PbZn<sub>2</sub>S<sub>2</sub>Se (I-4m2) was studied in HSE06@PBE, where its theoretical lowest direct bandgap equals 2.073 eV.
Within rev-vdW-DF2, Nb<sub>3</sub>Sb (Pm-3n) is found to have a theoretical E<sub>gap</sub> of 0.00 eV. In the lab, Nb3Sb (Pm-3n) shows a band gap of 0 eV (A15, a metal, no gap).
anhydrite (CaSO4) (Cmcm) was studied in GGA-PBEsol, where its theoretical lowest direct bandgap equals 6.568 eV.
Within GGA-PBEsol, hcp Ag (at 3 GPa) is found to have a cell parameter a of 2.829 Å, a c of 4.699 Å, a volumetric mass density of 11.00 g/cm^3, a ⟨d<sub>NN</sub>⟩ of 2.829 Å, a smallest first-neighbour distance of silver of 2.829 Å and a longest Ag–neighbour distance in the first coordination sphere of 2.861 Å. Experiment gives Ag (P63/mmc) at ambient pressure a = 2.93, c = 4.79 Å (diffraction). Experiment gives Ag (phase not stated) at ambient pressure a density of 10.5 g/cm³ (293 K, cubic).